Computed values

orthorhombic InGaN₂ [Pmc2₁], uniaxial strain ε = +1.5% along [010]
functional: PET-MAD-S 1.6 (machine-learned potential)
cell volume per atom: 13.4 Å³ per atom

PtSn4 [Ccce], +1.5% biaxial strain in the (001) plane
functional: rSCAN
calculated energy gap: 0.00 eV
experiment: unstrained PtSn4 (orthorhombic PtSn4 type, Ccce): band gap = 0 eV (metallic, no gap)

cubic sodium bromide [F-43m]
functional: GW (G0W0@PBE)
calculated energy gap: 7.08 eV
experiment: NaBr (Fm-3m): optical gap = 6.7 eV (lowest absorption peak)

hexagonal zirconium nitride [P6₃/mmc]
functional: GGA-PBE
cell volume per atom: 12.1 Å³ per atom
experiment: ZrN (Fm-3m): volume = 11.99 Å³/atom (diffraction)

monoclinic MgZnO₂ [Pm], +2.25% [001]/[010] shear strain
functional: GGA-PBEsol
electron band mass: 0.24 m_e

PbSrTi2O6 [P4/mmm], at 20 GPa
functional: revTPSS
direction-averaged hole mass m_h (harmonic mean): 0.454 m_e

tetragonal Ba₂TiSnO₆ [P4/mmm]
functional: GGA-PBE
cell volume per atom: 13.9 Å³ per atom

tetragonal NbW₂Mo [P4mm]
functional: PET-OMat-S (machine-learned potential)
cell volume per atom: 16.5 Å³ per atom

orthorhombic HfGe₂SiO₈ [Pmmm], uniaxial strain ε = +1% along [001]
functional: GGA-PBEsol
electron band mass: 0.34 m_e

orthorhombic Y₃In₄AlN₈ [C222], uniaxial strain ∥ [100]: +4.5%, transverse dimensions constant
functional: HSE06@PBE
calculated energy gap: 1.57 eV

tetragonal SrNbO₃ [P4/mbm]
functional: PET-OMat-S (machine-learned potential)
cell volume per atom: 13.6 Å³ per atom
experiment: SrNbO3 (Pnma): volume = 13.07 Å³/atom (diffraction)

monoclinic YSc₂AlN₄ [Cm], (100) plane strained biaxially by -0.75%
functional: DFT-LDA
remark: doubtful: the gap is so narrow that the bands may be inverted
direction-averaged hole mass m_h (harmonic mean): 0.546 m_e